DFT results

CrMn$_{3}$O$_{8}$ (space group C2/m)
functional: r2SCAN+U
mean atomic volume: 9 Å³ per atom

In$_{2}$RbCsF$_{6}$ (space group R3)
functional: DFT (r2SCAN)
mean atomic volume: 20 Å³ per atom

Au4Al (space group F-43m)
functional: DFT (r2SCAN)
mean atomic volume: 17 Å³ per atom
measured: Au4Al (P213): volume = 16.59 Å³/atom (diffraction)

marcasite-type OsTe$_{2}$
functional: DFT (r2SCAN)
mean atomic volume: 23 Å³ per atom
measured: OsTe2 (Pa-3): volume = 21.81 Å³/atom (diffraction)